DFT results

Task: estimate the PBE0 result for Sn2P2Se6 in P2_1/c.
Answer: computed least direct gap 2.76 eV
Measurements on it find a band gap of 1.73 eV (single crystal).

Task: estimate the rVV10 result for CaB4O7 in P2_1/c.
Answer: computed least direct gap 5.46 eV

Task: estimate the PBEsol result for spinel ZnMn2O4.
Answer: computed least direct gap 0.86 eV
When it is measured, the band gap is 1.7 eV (spinel, p-type).

Task: estimate the r2SCAN+rVV10 result for monoclinic GeP.
Answer: computed least direct gap 0.96 eV
Experimentally, GeP (C2/m) has a band gap of 0.9 eV.

Q: What does r2SCANh give for rock-salt SrTe in Fm-3m (on the r2SCAN+rVV10 structure)?
A: The computed least direct gap is 3.40 eV.
Experiment gives it a smallest direct gap of 3.6 eV (optical spectroscopy).

Q: What does CAM-B3LYP give for spinel Ag2WO4 (single point on the r2SCAN geometry)?
A: The computed least direct gap is 6.48 eV.
Experiment gives it a band gap of 3.21 eV (powder, diffuse reflectance).

Q: What does B3LYP give for chalcopyrite CdSnP2 (geometry optimized at the r²SCAN+rVV10 level)?
A: The computed least direct gap is 1.40 eV.
As measured, it has a band gap of 1.17 eV.

Q: What does r2SCAN with spin-orbit coupling give for Na3VB6O13 in P2_12_12_1 (single point on the r2SCAN geometry)?
A: The computed least direct gap is 3.85 eV.

Task: estimate the optB86b-vdW result for CsCeCdSe3 in Cmcm.
Answer: computed least direct gap 0.17 eV
In the lab, it shows a band gap of 2.4 eV (orthorhombic).

Q: What does RPBE give for X2-Y2SiO5 in C2/c?
A: The computed least direct gap is 4.95 eV.
Measurements on Y2SiO5 (C2/c) find an optical gap of 6.69 eV (8 K).

Task: estimate the HISS result for InI in Cmcm (geometry optimized at the r²SCAN+rVV10 level).
Answer: computed least direct gap 1.75 eV

Q: What does evGW0 give for ScSI in Pmmn (geometry optimized at the r²SCAN+rVV10 level)?
A: The computed least direct gap is 3.83 eV.